Calculated properties

Q: What does DD-r2SCANH give for tetragonal YGaO2S (P4mm)?
A: The calculated smallest direct gap is 4.159 eV.

Q: What does r2SCAN+rVV10 give for Nb2Pd (Fmmm) (+1% biaxial strain in the (100) plane, other dimensions held)?
A: The density of states within about 0.2 eV of the Fermi level is 0.697 states/eV per atom, the mean Fermi velocity is 5.208 10⁵ m/s, the energy relative to the unstrained cell is 4.303 meV/atom and the mean in-plane stress, positive in tension is 4.062 GPa.

Task: estimate the r2SCAN+rVV10 result for rhombohedral Si2Br (R-3m).
Answer: density 3.082 g/cm³, mean distance to the nearest neighbour 2.271 Å, lattice constant a 3.870 Å, lattice constant c 33.91 Å and mean distance from the Br site to its first shell of neighbours 2.229 Å

Q: What does DFT (PBEsol) give for rhombohedral magnesium selenide (R3m) (+1.6% uniaxial strain along [1-100])?
A: The lowest optical phonon at the zone centre (negative if imaginary) is 47.39 cm⁻¹, the mean lattice thermal conductivity at 300 K is 13.48 W/(m K), the lattice thermal conductivity across the c axis at 300 K is 13.94 W/(m K), the lattice thermal conductivity along the c axis at 300 K is 12.55 W/(m K) and the mean lattice thermal conductivity at 300 K with a single isotope of each element is 14.36 W/(m K).

Task: estimate the hybrid DFT (HSE06) result for Fr2Na3Cl5 (C2/m).
Answer: energy of formation -1.94 eV per atom

Q: What does PET-OMAD-S (machine-learned potential) give for trigonal SnPb2SSe2 (P-3m1)?
A: The energy of formation is -0.51 eV per atom.

Task: estimate the DFT (PBEsol) result for ScHfNO2 (I212121).
Answer: lowest optical phonon at the zone centre (negative if imaginary) 66.24 cm⁻¹, mean electronic relative permittivity 6.242 and long-wavelength refractive index (mean over directions) 2.498

Task: estimate the GFN1-xTB (tight binding) result for tetragonal Al6P5As (P-4m2) (-0.8% uniaxial strain along [001]).
Answer: energy relative to the unstrained cell 0.277 meV/atom and uniaxial stress, positive in tension -0.509 GPa

Task: estimate the PET-OMat-S (machine-learned potential) result for CaLaLuZn (I4/mmm).
Answer: shear modulus (Hill average) 18.71 GPa, Young's modulus (Hill average) 46.62 GPa, elastic constant C11 60.32 GPa, elastic constant C12 17.78 GPa, elastic constant C13 20.04 GPa and elastic constant C33 41.86 GPa

Q: What does PET-OMat-S (machine-learned potential) give for tetragonal Ti5Ag3 (P-4m2)?
A: The shear modulus (Hill average) is 53.63 GPa, the Young's modulus (Hill average) is 138.8 GPa, the elastic constant C11 is 208.4 GPa, the elastic constant C12 is 63.63 GPa, the elastic constant C13 is 60.60 GPa and the elastic constant C33 is 227.6 GPa.

Task: estimate the HSE06+D3(BJ) result for rhombohedral Ta3NbSe8 (R-3m).
Answer: density of states within about 0.4 eV of the Fermi level 0.396 states/eV per atom

Task: estimate the SevenNet-0 (machine-learned potential) result for tetragonal Mg2ZrCu4Ge (P4/mmm).
Answer: elastic constant C44 34.93 GPa, Poisson's ratio (Hill average) 0.374, longitudinal speed of sound in a polycrystal 4.464 km/s, transverse speed of sound in a polycrystal 2.004 km/s and elastic Debye temperature 269.1 K

Q: What does r2SCAN-L give for cubic Li2IrSb (F-43m)?
A: The density of states within about 0.2 eV of the Fermi level is 0.468 states/eV per atom and the mean Fermi velocity is 6.698 10⁵ m/s.

Q: What does DFT (r2SCAN) give for rhombohedral RbCd4P2Sb (R-3m)?
A: The lowest optical phonon at the zone centre (negative if imaginary) is 31.80 cm⁻¹.

Q: What does DFT (PBEsol) give for WMoRu4Rh2 (Amm2)?
A: The elastic Debye temperature is 521.3 K.

Task: estimate the DFT (PBEsol) result for cubic Zr6CdGa (Pm-3).
Answer: volume 20.6 Å³ per atom

Q: What does DFT (r2SCAN) give for rhombohedral In3Al2P2Sb3 (R3m) (+1.5% biaxial strain in the (0001) plane)?
A: The volume is 29.6 Å³ per atom.

Q: What does DFT (PBEsol) give for tetragonal SrFe2C2 (I4/mmm)?
A: The volume is 12.4 Å³ per atom.

Task: estimate the DFT (r2SCAN) result for monoclinic La4Pt (P2/m).
Answer: calculated band gap 0.00 eV

Task: estimate the PBEsol0 result for orthorhombic Zr2TiHfO8 (Imm2).
Answer: calculated band gap 4.91 eV

Q: What does hybrid DFT (HSE06) give for cubic Zn3Ge (Pm-3m)?
A: The calculated band gap is 0.00 eV.

Q: What does hybrid DFT (HSE06) give for rhombohedral Ca2MgGa3 (R-3m)?
A: The energy of formation is -0.39 eV per atom.

Task: estimate the r2SCAN-L result for trigonal Pt5S3Se5Te2 (P3m1) (-3% biaxial strain in the (0001) plane, other dimensions held).
Answer: density of states within about 0.4 eV of the Fermi level 0.255 states/eV per atom

Task: estimate the r2SCAN+rVV10 result for rhombohedral CoPdGe4 (R-3m) (-3% biaxial strain in the (0001) plane).
Answer: density of states within about 0.2 eV of the Fermi level 0.292 states/eV per atom and mean in-plane stress, positive in tension -2.259 GPa

Q: What does r2SCAN+D3(BJ) give for tetragonal Li3PTe4 (I-42m)?
A: The lowest optical phonon at the zone centre (negative if imaginary) is 28.04 cm⁻¹, the mean electronic relative permittivity is 6.602 and the long-wavelength refractive index (mean over directions) is 2.570.

Q: What does HSEsol+SOC give for rhombohedral Mg2Cd2HgTe5 (R3m) (-3.6% biaxial strain in the (0001) plane)?
A: The volume is 32.1 Å³ per atom.

Task: estimate the hybrid DFT (HSE06) result for defect chalcopyrite manganese selenogallate (-3.6% biaxial strain in the (001) plane).
Answer: largest spin moment on one atom 4.518 μB, energy relative to the unstrained cell 9.859 meV/atom and mean in-plane stress, positive in tension -1.807 GPa
In the lab, unstrained MnGa2Se4 (I-4) shows an ordered moment of 4.8 μB (for Mn, neutron powder diffraction at 4.2 and 3 K).

Q: What does DFT (r2SCAN) give for monoclinic germanium(IV) oxide (C2/m)?
A: The static permittivity is 10.9.
Experiment gives GeO2 (P42/mnm) a static permittivity of 14.5 (single crystal, in the basal plane, infrared reflectance).

Q: What does DFT (PBEsol) give for rhombohedral Sr3CaPt6Zn2 (R3m)?
A: The bulk modulus is 115 GPa.

Q: What does DFT (PBEsol) give for Nb (Fddd) (remark: without LO-TO splitting)?
A: The top optical phonon is 229 cm⁻¹.

Q: What does optB88-vdW give for trigonal W3Se2Te4 (P3m1)?
A: The energy of formation is -0.16 eV per atom.

Q: What does MACE-MPA-0 (machine-learned potential) give for Ba2CoAgC (P4/mmm) (remark: without LO-TO splitting)?
A: The top optical phonon is 643 cm⁻¹.